Benchmark for C3H3Cu3I3N3 (Pnma)

### Volume
| source | value | notes |
|---|---|---|
| r2SCAN+rVV10 | 17.25 Å³/atom | calculated |
| experiment | 17.74 Å³/atom | 150 K, diffraction |